Calculated properties

DFT (r2SCAN) predicts that rhombohedral Pb2Cd2SnTe5 in R3m (+1.5% (0001) biaxial strain) has an average volume per atom of 32 Å³ per atom. DFT-PBEsol predicts that trigonal Co3Ni4Cu in P3m1 (-1% (10-10) biaxial strain) has an average volume per atom of 10 Å³ per atom. PET-OMAD-S+D3(BJ) (machine-learned potential) gives monoclinic HfZr2SnS8 in C2/m (+3% (001) biaxial strain) an average volume per atom of 22 Å³ per atom. PET-OMat-S (machine-learned potential) gives tetragonal CuZn2GaS4 in I-42m an average volume per atom of 20 Å³ per atom. Experiment gives it a volume of 19.03 Å³/atom (299 K, diffraction). rev-vdW-DF2+U predicts that trigonal Cu2InAlO4 in P-3m1 has an average volume per atom of 12 Å³ per atom. DFT-PBE predicts that CsCl-type MgAu (at 8 gigapascals) has an average volume per atom of 17 Å³ per atom. Experiment gives MgAu (Pm-3m) at ambient pressure a volume of 17.48 Å³/atom (diffraction). PET-MAD-S 1.6 (machine-learned potential) gives rhombohedral Hf5C2N3 in R-3m an average volume per atom of 12 Å³ per atom. DFT-PBE predicts that rhombohedral ScNbC2 in R-3m has an average volume per atom of 12 Å³ per atom. revTPSS predicts that B2 AlRu has an average volume per atom of 13 Å³ per atom. In the lab, AlRu (Pm-3m) shows a volume of 13.39 Å³/atom (diffraction). DFT-PBE predicts that orthorhombic Fe3CoPt3Ni5 in Pmm2 (-1.5% (001) biaxial strain) has an average volume per atom of 12 Å³ per atom. Stillinger-Weber (force field) predicts that trigonal Zn2TeSe in P3m1 has an average volume per atom of 26 Å³ per atom. PET-OMat-S+D3(BJ) (machine-learned potential) predicts that CuScO2 in P-6m2 has an average volume per atom of 12 Å³ per atom. Experiment gives CuScO2 (P63/mmc) a volume of 12.79 Å³/atom (300 K, diffraction). DFT (LDA) gives Cu3Au-type PdCu3 (-1% (001) biaxial strain) an average volume per atom of 12 Å³ per atom. In experiments on unstrained PdCu3 (Pm-3m), the volume is 12.56 Å³/atom (diffraction). DFT-PBEsol predicts that monoclinic SnSi3CGe3 in Cm (-0.75% (010) biaxial strain) has an average volume per atom of 19 Å³ per atom. PET-OMat-S+D3(BJ) (machine-learned potential) predicts that Tl2Te5 in I4/m (-1.6% biaxial strain in the (110) plane) has an average volume per atom of 33 Å³ per atom. DFT-PBEsol gives ScIn2GaN4 in Cm (at 7.5 GPa) an average volume per atom of 13 Å³ per atom.